Calculated properties

Within DFT (PBEsol), C₃Ge₂Sn (space group Cm) is found to have a computed band gap of 1.30 eV.

Ga₅InN₆ (space group P31m) (-2% biaxial strain in the (10-10) plane) was studied in HSE06@PBE, where its computed band gap equals 2.72 eV.

CuNaO (space group I4/mmm) (-3.6% biaxial strain in the (001) plane) was studied in HSE06+D3(BJ), where its computed band gap equals 2.45 eV.

O₆Sn₂TiZr (space group P4mm) (at 4 GPa) was studied in hybrid DFT (HSE06) (remark: doubtful: the step to a band edge, which was taken from another method's bands, may not hold here), where its computed band gap equals 2.76 eV.

Within HSE06@PBE, BaI₂ (space group P-3m1) is found to have a computed band gap of 4.46 eV.

Within WC, C₂CrN₂W₃ (space group Fmm2) (+1.2% biaxial strain in the (001) plane) is found to have a computed band gap of 0.00 eV.

AlGa₃O₆ (space group R3) was studied in RPBE, where its computed band gap equals 3.58 eV. Measurements on Al0.5Ga1.5O3 (alloy, monoclinic beta, C2/m) find a band gap of 5.15 eV (film, XPS energy loss onset).

AsIn (space group P6₃mc) (on the lattice of InSb) was studied in hybrid DFT (HSE06), where its computed band gap equals 0.00 eV. As measured, unstrained AsIn (zincblende, F-43m) has a band gap of 0.35 eV (298 K, direct).